Task: estimate the DFT (r2SCAN) result for tetragonal CuTl₂Cl₂Br₂ (space group I4/mmm) (+1% (110) biaxial strain).
Answer: perpendicular strain ε⊥ along the (110) normal -0.530 %

Q: What does hybrid DFT (HSE06) give for Ba4Mg4AsP3O2 (space group Amm2) (-3% biaxial strain in the (010) plane) (remark: doubtful: two programs disagree under PBEsol)?
A: The total energy per atom referenced to zero strain is 18.04 meV atom⁻¹.

Task: estimate the PBEsol+D3 result for trigonal Bi₂Se₂ICl (space group P3m1) (remark: doubtful: it includes the strain energy of another functional's geometry).
Answer: E_f -0.6 eV per atom

Task: estimate the HSE06+D3(BJ) result for 1T-SiTe₂ (space group P3̄m1) (uniaxial strain ε = -2.4% along [11̄00]).
Answer: mean atomic volume 25 A^3/atom

Task: estimate the DFT (PBEsol) result for Nb6FeSn2 (space group P-62m).
Answer: density of states within about 0.2 eV of the Fermi energy 0.784 states/eV per atom

Task: estimate the HSEsol result for trigonal Ga₂B₄N₃P₃ (space group P3m1).
Answer: density of states within about 0.4 eV of the Fermi energy 0.089 states/eV per atom

Task: estimate the DFT (r2SCAN) result for ZnTe (space group F-43m) (+1.12% shear strain between [110] and [001]).
Answer: hole effective mass (harmonic mean over directions) 0.226 m_0, total energy per atom referenced to zero strain 0.394 meV atom⁻¹ and τ_shear 0.388 GPa
Measurements on unstrained ZnTe (F-43m) find a hole mass of 0.6 m_e (300 K).

Q: What does SevenNet-0 (machine-learned potential) give for tetragonal GaAu₃Sr (space group P4/nmm)?
A: The E_f is -0.6 eV per atom.

Task: estimate the MEAM (force field) result for L12 Pt₃Fe (under an applied pressure of 7.5 GPa) (remark: not the ground state).
Answer: mean atomic volume 14 A^3/atom
Experiment gives Pt3Fe (Pm-3m) at ambient pressure a volume of 14.42 Å³/atom (diffraction).

Task: estimate the hybrid DFT (HSE06) result for Pt4NiAl2Co3 (space group Amm2) (remark: doubtful: it includes the strain energy of another functional's geometry).
Answer: E_f -0.7 eV per atom

Q: What does DFT (PBEsol) give for orthorhombic Li₂O (space group Pnma) (under an applied pressure of 4 GPa) (remark: doubtful: two programs disagree under PBEsol)?
A: The CBM effective mass is 0.85 m_0.

Q: What does DFT (PBEsol) give for Zr3Co4Si4 (space group Immm)?
A: The mean atomic volume is 14 A^3/atom.